{"formula": "CdKSb", "sg": "P4/nmm, no. 129", "case": "-3% biaxial strain in the (001) plane, other dimensions held", "xc": "r²SCAN", "remark": "doubtful: the k-mesh, or the interpolation on it, may be too coarse", "wavenumber of the lowest-lying optical phonon at the Brillouin zone centre (negative if imaginary) [cm-1]": 25.46}
{"formula": "fcc Cu", "case": "at 6 GPa", "lab value": "Cu (Fm-3m) at ambient pressure: volume 11.81 Å³/atom (diffraction)", "xc": "ADP (force field)", "average volume per atom [A^3/atom]": 11.3}
{"formula": "wurtzite InN", "case": "+1.5% shear strain between [11-20] and [0001]", "xc": "PBEsol", "avg. NN distance r_NN [angstrom]": 2.155, "shortest bond length from In to its first coordination sphere [angstrom]": 2.155, "maximum first-shell bond length around indium [angstrom]": 2.165}
{"formula": "AlBN2", "sg": "P-3m1, no. 164", "case": "at 6 GPa", "xc": "PBE+D3(BJ)", "relative change in volume ΔV/V_0 [%]": -13.22}
{"formula": "LiInO2", "sg": "I41/amd", "case": "at 20 GPa", "xc": "PBEsol", "relative change in volume ΔV/V_0 [%]": -13.49}
{"formula": "Al5InN3As3", "sg": "P3m1, no. 156", "xc": "PBE", "calculated band gap E_g [eV]": 0.00}
{"formula": "WSiC2", "sg": "P3m1, no. 156", "xc": "PBE", "average volume per atom [A^3/atom]": 11.7}
{"formula": "TaPb2ScO6", "sg": "Amm2, no. 38", "case": "-2% biaxial strain in the (001) plane", "xc": "PBE", "E(ε) − E(0) [meV/atom]": 9.129, "average in-plane normal stress (+ tensile, − compressive) [GPa]": -5.280}
{"formula": "Mo3Ni", "sg": "P2/m, no. 10", "case": "on the lattice of WMo3", "xc": "PBE", "electronic density of states near the Fermi level (within about 0.2 eV) [states/eV per atom]": 1.090, "Fermi-surface average of v_F [10⁵ m/s]": 2.952}
{"formula": "B4 MgO", "case": "-0.8% uniaxial strain along [1-100]", "lab value": "unstrained MgO (Fm-3m): volume 9.34 Å³/atom (diffraction)", "xc": "rigid-ion Morse (force field)", "average volume per atom [A^3/atom]": 12.1}
{"formula": "ordered Mg0.75Cd0.25Te", "sg": "P-43m, no. 215", "case": "+1.12% shear strain between [001] and [110]", "lab value": "Mg0.75Cd0.25Te (alloy, F-43m): band gap 2.8 eV (film)", "xc": "HSE06@PBE", "calculated band gap E_g [eV]": 2.47}
{"formula": "zinc-blende ZnS", "sg": "F-43m", "case": "+2.4% biaxial strain in the (001) plane", "lab value": "unstrained ZnS (zincblende, F-43m): band gap 3.7 eV (300 K)", "xc": "HSE06@PBE", "calculated smallest direct gap [eV]": 2.929}
{"formula": "Li3P", "sg": "P6/mmm, no. 191", "xc": "PBEsol", "electron effective mass m* [mₑ]": 0.38}
{"formula": "Ga2AlScN4", "sg": "Pm, no. 6", "xc": "PBEsol", "electron effective mass m* [mₑ]": 0.26}
{"formula": "Mo2Se3Te", "sg": "P3m1", "case": "+2.4% uniaxial strain along [11-20], other dimensions held", "lab value": "Mo2Se3Te (alloy, P63/mmc): optical gap 1.42 eV (1 layer, photoluminescence peak)", "xc": "r²SCAN", "calculated smallest direct gap [eV]": 1.032}
{"formula": "Al2SrSi2", "sg": "P-3m1, no. 164", "case": "-3% biaxial strain in the (0001) plane", "xc": "PBE", "average volume per atom [A^3/atom]": 21.8}
{"formula": "InKSe2", "sg": "I-42d, no. 122", "case": "+1% biaxial strain in the (001) plane", "xc": "PBE", "a-axis lattice constant [angstrom]": 7.646, "c [angstrom]": 9.445, "density [g/cm³]": 3.751, "avg. NN distance r_NN [angstrom]": 2.804, "shortest bond length from K to its first coordination sphere [angstrom]": 3.332, "maximum first-shell bond length around potassium [angstrom]": 3.332}
{"formula": "Zn2Sn3MgO6", "sg": "P3m1, no. 156", "xc": "PBE", "average volume per atom [A^3/atom]": 16.8}
{"formula": "Ni2Hf3Si3", "sg": "Cmcm, no. 63", "case": "+1.6% biaxial strain in the (010) plane", "xc": "revTPSS", "electronic density of states near the Fermi level (within about 0.4 eV) [states/eV per atom]": 0.536}
{"formula": "AuInO", "sg": "Cmme, no. 67", "case": "at 3 GPa", "xc": "PBE+D3", "electronic density of states near the Fermi level (within about 0.2 eV) [states/eV per atom]": 0.097}
{"formula": "rock-salt SrTe", "sg": "Fm-3m", "case": "-1% uniaxial strain along [111]", "xc": "PBE", "E(ε) − E(0) [meV/atom]": 0.475, "tension-positive uniaxial stress [GPa]": -0.378}
{"formula": "FeCr3Mg2O8", "sg": "C2/m, no. 12", "xc": "PBE+U", "average volume per atom [A^3/atom]": 10.9}
{"formula": "SnAl2MgO6", "sg": "R32, no. 155", "case": "at 12 GPa", "xc": "HSE06@PBE", "calculated smallest direct gap [eV]": 3.489}
{"formula": "TlInTe5", "sg": "I-4", "case": "I-4 order with 100% unlike pairs", "xc": "PBE0", "calculated band gap E_g [eV]": 1.38}